DFT results

| Compound | Symmetry | Case | Method | Result | observed |
|---|---|---|---|---|---|
| diarsenic tritelluride (As2Te3) | - | 2D sheet | DFT (PBE) | lattice parameter a 4.039 Å; lattice constant b 10.20 Å; thickness between the outermost atoms 6.090 Å | - |
| Sb2STe2 | C2/m, #12 | - | PBE+D3(BJ) | lattice parameter a 15.31 Å; lattice constant b 4.108 Å; cell parameter along the c axis 9.036 Å; volumetric mass density 6.231 g cm⁻³; mean NN distance 2.750 Å; β (conventional cell) 95.44 degrees | - |
| In4GaSb5 | I-4 | - | DFT (PBE) | lattice parameter a 10.35 Å; cell parameter along the c axis 6.552 Å | - |
| YNiAl | P-62m | - | DFT (PBEsol) | lattice parameter a 6.875 Å; cell parameter along the c axis 3.868 Å | a = 7.036, c = 3.839 Å (polycrystal, powder X-ray diffraction) |
| AlVC2 | P3m1 | - | DFT (PBEsol) | lattice parameter a 3.397 Å; cell parameter along the c axis 8.369 Å | - |
| Ge2S3Se | - | Cl substituting for S (site 2 of 3) in a sheet, 1 in 18 | DFT (PBE) | lattice parameter a 3.512 Å; lattice constant b 6.040 Å; thickness between the outermost atoms 3.110 Å; mean dopant–neighbour distance over the 3 closest atoms 2.708 Å; relative variation of the area per atom 0.682 % | - |
| hcp Mg | P63/mmc | - | DFT-LDA | lattice parameter a 3.138 Å; cell parameter along the c axis 5.090 Å; volumetric mass density 1.859 g cm⁻³; mean NN distance 3.124 Å; average bond length from Mg to its 12 closest atoms 3.131 Å | a = 3.202 Å (hexagonal), density 1.74 g/cm³ (hex) |
| cadmium metastannate (CdSnO3) | Pnma, #62 | substitutional gallium impurity at the cadmium site, 1 out of 8 | DFT (PBEsol) | lattice parameter a 5.574 Å; lattice constant b 7.967 Å; cell parameter along the c axis 5.491 Å; mean dopant–neighbour distance over the 8 closest atoms 2.466 Å; volumetric strain based on volume per atom -0.045 % | - |
| ordered Cd0.25Zn0.75S | P3m1, #156 | substitutional antimony impurity at the cadmium site, 1 out of 4 | DFT (PBE) | lattice parameter a 3.901 Å; cell parameter along the c axis 13.26 Å; mean dopant–neighbour distance over the 4 closest atoms 2.691 Å; volumetric strain based on volume per atom 1.254 % | - |
| FeNbSe4 | P-6m2 | Co substituting for Fe, 1 in 4 | rev-vdW-DF2 | lattice parameter a 3.398 Å; cell parameter along the c axis 12.16 Å; mean dopant–neighbour distance over the 6 closest atoms 2.401 Å; volumetric strain based on volume per atom -0.018 % | - |
| potassium bismuth disulfide (KBiS2) | - | film with its surfaces parallel to the (11-20) planes, ~10 Å thick | DFT (PBEsol) | lattice parameter a 7.078 Å; lattice constant b 7.700 Å; mean NN distance 2.802 Å; thickness between the outermost atoms 8.609 Å | - |
| lanthanum scandium oxide (LaScO3) | P6_3/mmc, #194 | - | DFT (PBEsol) | lattice parameter a 3.738 Å; cell parameter along the c axis 12.22 Å; volumetric mass density 5.209 g cm⁻³; mean NN distance 2.119 Å; minimum nearest-neighbour distance 2.014 Å | LaScO3 (perovskite, Pnma): density 5.786 g/cm³ (from unit-cell volume) |
| wolframite-type nickel tungsten oxide | - | - | DFT (PBE) | lattice parameter a 4.615 Å; lattice constant b 5.713 Å; cell parameter along the c axis 4.964 Å | a = 4.6, b = 5.666, c = 4.912 Å (powder X-ray diffraction, on the paper's own axes) |
| In2AlGaAs3Sb | Pm, #6 | - | r2SCAN meta-GGA | lattice parameter a 7.376 Å; lattice constant b 4.227 Å; cell parameter along the c axis 7.390 Å | - |
| cadmium mercury zinc sulfide (Cd2Hg3Zn3S8) | P3m1, #156 | substitutional gold impurity at the zinc site (site 2 of 3), doped with 16.7% gold | DFT (PBE) | lattice parameter a 4.083 Å; cell parameter along the c axis 26.94 Å; mean dopant–neighbour distance over the 4 closest atoms 2.468 Å; volumetric strain based on volume per atom 0.740 % | - |
| ZrMoS4 | P-6m2 | W substituting for Mo, 1 in 4 | rev-vdW-DF2 | lattice parameter a 3.355 Å; cell parameter along the c axis 12.25 Å; mean dopant–neighbour distance over the 6 closest atoms 2.450 Å; volumetric strain based on volume per atom 0.048 % | - |